DFT results

| Formula | Space group | Case | experiment | Functional | Remark | Result |
|---|---|---|---|---|---|---|
| MgS | P6_3mc, hexagonal | biaxially strained by +2.4% in the (0001) plane | - | LDA | - | strain energy per atom 7.556 meV per atom; direction-averaged in-plane stress σip (positive for tension) 2.261 GPa |
| K2O4PbSi | Pmmm, orthorhombic | - | - | PBE+D3(BJ) | - | theoretical density 5.202 g/cm^3; ⟨dNN⟩ 2.115 Å; cell length a 2.812 Å; lattice parameter b 4.360 Å; lattice constant c 9.827 Å; ⟨dNN⟩ (K site, 4-fold coordination) 2.579 Å |
| Al2AsNa2Si | P4mm, tetragonal | - | - | GGA-PBE | - | theoretical density 2.578 g/cm^3; ⟨dNN⟩ 2.752 Å; cell length a 4.266 Å; lattice constant c 7.184 Å; ⟨dNN⟩ (As site, 4-fold coordination) 2.653 Å |
| HfO8Ti2W | Imm2, orthorhombic | - | - | MACE-MPA-0 (machine-learned potential) | - | V/N 12 Å³ per atom |
| cubic CaRuO3 | Pm-3m | - | - | r²SCAN | - | total magnetic moment per atom 0.0 μB per atom |
| C4MoTaZr2 | C2/m, monoclinic | +3% biaxial (100) strain at constant perpendicular cell length | - | GGA-PBE | - | near-Fermi-level density of states (DOS, window half-width ≈ 0.2 eV) 0.399 states/eV per atom; strain energy per atom 39.95 meV per atom; direction-averaged in-plane stress σip (positive for tension) 17.01 GPa |
| LaNaO6Ti2 | P4/mmm, tetragonal | +1.6% axial strain in the [110] direction | - | GGA-PBEsol | - | V/N 12 Å³ per atom |
| wurtzite ClLi | - | shear strain of +1.5% between the [0001] and [11-20] directions | ClLi (Fm-3m): highest zone-centre phonon 201 cm⁻¹ (film, far-infrared transmission) | LDA | without LO-TO splitting | maximum zone-center phonon frequency (no LO-TO splitting) 378 cm-1 |